Simulation summary

Pd7Ga3 (C2/m, #12) ((001) biaxial strain, ε = -2%) was studied in DFT-PBE, where its cell volume per atom equals 14.9 Å^3/atom. TiMoCo4 (F-43m, #216) was studied in PET-OMat-S (machine-learned potential), where its incompressibility equals 196 GPa. Within HSE06@PBE, In2AlP2As (P3m1, #156) ((0001) biaxial strain, ε = -1.5%) is found to have a calculated Eg^dir of 1.578 eV. Within DFT-PBE, L10 NiFe (P4/mmm, #123) is found to have a magnetic moment per atom of 1.63 μ_B/atom. When Fe0.5Ni0.5 (alloy, Fm-3m) is measured, the saturation moment per atom is 1.65 μB (magnetisation). Sr2ZrTiO6 (I4/m) was studied in DFT-PBEsol, where its cell volume per atom equals 12.7 Å^3/atom. Within DFT-PBEsol, YScFe4 (F-43m) is found to have an a-axis lattice constant of 6.984 Å, a crystallographic density Dx of 6.964 g cm⁻³ and an average nearest-neighbor distance of 2.605 Å. SmCo4P2 (P4_2/mnm, #136) was studied in DFT-PBE, where its a-axis lattice constant equals 7.135 Å and its c-axis lattice parameter equals 3.562 Å. Cu3HgC (Pm-3m, #221) was studied in DFT-PBE (remark: without LO-TO splitting), where its top zone-centre optical mode equals 549 1/cm. Within PBE+D3(BJ), Cd2Hg2Cl3I5 (Pmm2, #25) ((001)-plane biaxial strain: +3%, cell clamped out of plane) is found to have a harmonic mean of the directional hole effective masses of 0.929 m0, an elastic strain energy of 6.901 meV/atom and a mean in-plane stress σ∥ (positive = tensile) of 1.082 GPa. Mo4SSe7 (Pm, #6) ((001)-plane biaxial strain: +1.5%, cell clamped out of plane) was studied in HSE06@PBE, where its calculated Eg^dir equals 1.583 eV. Within DFT-PBEsol, reidite (ZrSiO4) is found to have a wavenumber of the lowest-lying optical phonon at the Brillouin zone centre (negative if imaginary) of 197.8 1/cm, an average high-frequency dielectric constant of 4.591, a long-wavelength refractive index n∞ averaged over polarisation directions of 2.143 and a birefringence Δn (ne − no) of -0.013. When ZrSiO4 (zircon, I41/amd) is measured, the electronic permittivity is 3.84 (above 10^12 Hz), the refractive index is 2 (rounded to one decimal, opacifier crystals in glaze) and the size of the birefringence is 0.055 (single crystal, visible). AuPb4 (Ccce) was studied in DFT-PBEsol, where its density of states within about 0.2 eV of the Fermi energy equals 0.500 states/eV per atom. Zr5C2N3 (R-3m, #166) ((0001) biaxial strain, ε = -1.2%) was studied in SevenNet-l3i5 (machine-learned potential), where its elastic strain energy equals 5.034 meV/atom and its mean in-plane stress σ∥ (positive = tensile) equals -5.398 GPa. WMoO6 (P4mm, #99) ((001) biaxial strain, ε = +1%) was studied in DFT-r2SCAN, where its elastic strain energy equals 3.532 meV/atom and its mean in-plane stress σ∥ (positive = tensile) equals 4.297 GPa. Ge2BiSbTe5 (Cm, #8) was studied in DFT-PBEsol, where its calculated Eg^dir equals 0.255 eV. Within DFT-PBEsol, ZnSiN2 (R3m, #160) ((10-10) biaxial strain, ε = -3%) is found to have a cell volume per atom of 10.1 Å^3/atom.